Calculations on RbIrS₂ (rubidium iridium sulfide) (space group R3̄m) with PBEsol yield a V/N of 20 Å3/atom.
With HSE06, we obtain for SrSnWO₆ (strontium tin tungsten oxide) (space group P312) (remark: without LO-TO splitting) a highest-frequency Γ mode without LO–TO splitting of 803 cm^-1.
With PBEsol, we obtain for intermetallic Au₁₀CoNi (space group I4/mmm) (remark: not the ground state) a computed band gap Eg of 0.0 eV.
Calculations on CdZnTe₂ (cadmium zinc telluride) (space group P4̄m2) with PBEsol yield a formation enthalpy of -0.4 eV per atom.
Calculations on Sr4CdS5 (space group I4/mmm) with r2SCANh yield a computed band gap Eg of 2.6 eV.
With PBEsol, we obtain for Sn₃Mg₃Se₅Te (space group P3m1) a formation enthalpy of -0.6 eV per atom.
With r2SCAN, we obtain for Cs₆OTe₂ (space group P3̄m1) a formation enthalpy of -1.2 eV per atom.
With r2SCAN+D3(BJ), we obtain for iodine chloride (space group Cm) a V/N of 37 Å3/atom. Measurements on ICl (P21/c) find a volume of 35.72 Å³/atom (diffraction).
Calculations on ScInGaN3 (space group P3m1) (+0.75% uniaxial strain along [0001]) with r2SCAN yield a unit-cell parameter a of 3.173 Å, a cell parameter along the c axis of 7.736 Å, a theoretical density of 6.684 g/cm3, a mean nearest-neighbour (NN) spacing of 2.218 Å, a shortest center-to-vertex distance in the In coordination polyhedron of 2.299 Å and a largest In–ligand distance in the first coordination shell of 2.317 Å.
With EV93, we obtain for Cu₂CdSiSTe₂Se (space group Cm) (remark: doubtful) a hole effective mass (harmonic mean over directions) of 0.381 m₀.
With SevenNet-l3i5 (machine-learned potential), we obtain for KAgO₂ (potassium silver oxide) (space group C2/c) a V/N of 21 Å3/atom.
Calculations on CaVSb₂ (calcium vanadium antimonide) (space group R3m) with optB86b-vdW yield a density of states N(E) averaged over approximately EF ± 0.2 eV of 0.890 states/eV per atom, a mean Fermi velocity ⟨vF⟩ of 2.621 10⁵ m/s, a spin polarization near the Fermi level of 64.71 % and a maximum local spin moment of 1.741 Bohr magnetons.
With BEEF-vdW, we obtain for TiNbGa2As2 (space group P4mm) a V/N of 17 Å3/atom.
Calculations on AgCaCoH₆ (silver calcium cobalt hydride) (space group F4̄3m) with LDA (remark: without LO-TO splitting) yield a highest-frequency Γ mode without LO–TO splitting of 1865 cm^-1.
Calculations on KHI₂ (space group I4/mcm) (+3% biaxial strain in the (001) plane, other dimensions held) with vdW-DF3-opt1 yield a wavenumber of the lowest-lying optical phonon at the Brillouin zone centre (negative if imaginary) of 30.38 cm^-1.
With TPSS, we obtain for Ti₃Ta₂NbMo₃Al₃ (space group Cmm2) (remark: doubtful: it includes the strain energy of another functional's geometry) a formation enthalpy of -0.3 eV per atom.